DFT results

- Ti2ZrHfO8 (C2/m), -1% equibiaxial strain in (100): LAK computed E_gap 2.63 eV
- ordered AlP0.5As0.5 (P-4m2), at the lattice parameters of Ga2PAs: GW (G₀W₀@PBE) computed E_gap 1.87 eV
- berlinite-type GaPO4, +2.4% equibiaxial strain in (0001): HSE06@PBE computed E_gap 6.71 eV; vs experimental value: unstrained GaPO4 (P3121): band gap 7.1 eV
- SiWO5 (I4mm): HSE06@PBE computed E_gap 3.45 eV